Simulation summary

| compound | space group | method | volume [Å3/atom] | measured |
|---|---|---|---|---|
| hexagonal SrPtGe | P-6m2 | r²SCAN | 24.1 | - |
| orthorhombic LiCuAl | Pnma | LDA | 12.6 | - |
| monoclinic InTeCl (indium telluride chloride) | P21/c | r²SCAN+rVV10 | 30.9 | - |
| monoclinic CuTeSCl | P21/c | r²SCAN+rVV10 | 23.9 | - |
| MoO3-II | P21/m | vdW-DF-cx | 12.9 | MoO3 (Pnma): volume 12.69 Å³/atom (diffraction) |
| HfSe | P-6m2 | PBE | 19.5 | - |
| antiperovskite Sr3SbN | - | r²SCAN+rVV10 | 27.5 | - |
| orthorhombic Rb2AgBr3 | Pnma | r²SCAN+rVV10 | 33.8 | - |
| tetragonal Na3AsS4 (sodium thioarsenate) | P-421c | PBEsol | 21.5 | - |
| monoclinic CaSb2 (calcium diantimonide) | P21/m | r²SCAN | 29.4 | - |
| monoclinic AlBrCl4 | C2/c | rev-vdW-DF2 | 26.1 | - |
| cubic Li2AuSb | F-43m | r²SCAN+rVV10 | 17.4 | volume 16.71 Å³/atom (diffraction) |
| trigonal SnCl3 | P312 | r²SCAN+rVV10 | 27.0 | - |
| tetragonal ThOTe (thorium oxytelluride) | P4/nmm | PBEsol | 21.0 | volume 21.47 Å³/atom (diffraction) |
| monoclinic K3CuAu2Bi2 | C2/m | r²SCAN+rVV10 | 29.2 | - |
| orthorhombic K4WGeP4 | I222 | r²SCAN+rVV10 | 29.1 | - |
| NbMoO5Cl | Pm | optB86b-vdW | 15.9 | - |
| rhombohedral Nb2Zn3Ga3 | R-3m | r²SCAN | 15.1 | - |
| monoclinic Na2SbAsSe4 | C2 | r²SCAN+rVV10 | 25.7 | - |
| monoclinic Cs2SnSbAs | C2/m | r²SCAN | 44.1 | - |
| tetragonal Mg2NiH4 (magnesium nickel hydride) | I-42m | r²SCAN+rVV10 | 9.7 | Mg2NiH4 (C2/m): volume 9.81 Å³/atom (diffraction) |
| tetragonal LiNbPd6 | P4/mmm | r²SCAN | 14.9 | - |
| simmonsite Na2LiAlF6 | - | PBE0 | 10.6 | volume 10.65 Å³/atom (diffraction) |
| tetragonal LuZrTcBe | P4mm | r²SCAN | 17.9 | - |